DFT results

Within TM, HfZr5N6 in P-62m (on the lattice of HfZr5O6) is found to have a computed bandgap of 0.0 eV.

YCrB4 in Cmmm was studied in PET-OMat-S (machine-learned potential), where its G_VRH equals 200.4 GPa, its E_VRH equals 454.8 GPa, its polycrystalline Poisson's ratio ν (Hill average) equals 0.135, its isotropic aggregate VP equals 9.527 km s⁻¹, its S-wave velocity of the polycrystalline material equals 6.189 km s⁻¹ and its Debye temperature from elastic constants equals 946.2 K.

ScCsTe2O8 in P-3m1 (on the lattice of ScCsSe2O8) was studied in HSE06, where its mean nearest-neighbour distance equals 1.927 Å and its average distance from the Te site to its 4 nearest neighbors equals 1.783 Å.

Within RPA@r2SCAN, Ir1 Ni1 Rh1 Ru1 in #35 (remark: doubtful: it includes the strain energy of another functional's geometry) is found to have a formation enthalpy of 0.3 eV per atom.

Within revTPSS, Zr6CN5 in C2/m (+1% uniaxial strain along [010]) is found to have a DOS within ~0.4 eV of EF of 0.287 states/eV per atom.

Ba1 Cu1 Si2 in #63 was studied in GGA-PBEsol, where its lowest optical-branch frequency at the BZ center (negative for an imaginary mode) equals 49.23 1/cm.

Sc3HfN4 in Cmmm (-1% uniaxial strain along [001]) was studied in optB88-vdW, where its DOS within ~0.2 eV of EF equals 0.146 states/eV per atom.

Within LDA, Se7 Ta2 Te1 Zr2 in #6 is found to have a DOS within ~0.4 eV of EF of 0.429 states/eV per atom.

Fe1 Ni3 Rh3 in #107 (in the FeCo3Ni3 lattice) was studied in SCAN+rVV10, where its magnetic moment per atom equals 0.8 μ_B/atom.

Co2 Sc1 Sn1 in #123 (ordering with P4/mmm symmetry, 33% of pairs unlike) was studied in HSE12s, where its DOS within ~0.4 eV of EF equals 0.400 states/eV per atom, its spin polarisation in the vicinity of the Fermi level equals -45.18 % and its highest spin magnetic moment among all atomic sites equals 1.774 Bohr magnetons. As measured, Co2 Sc1 Sn1 (Fm-3m) has an ordered moment of 0.55 μB (for Co, magnetization at 5 K).

As1 Ge1 P1 Sn1 Zn1 in #1 ((001) plane strained biaxially by +2%) was studied in HSE03+SOC, where its computed bandgap equals 0.3 eV.

O8 Si1 Sn6 in #216 was studied in SevenNet-0 (machine-learned potential), where its bulk elastic modulus equals 25 GPa.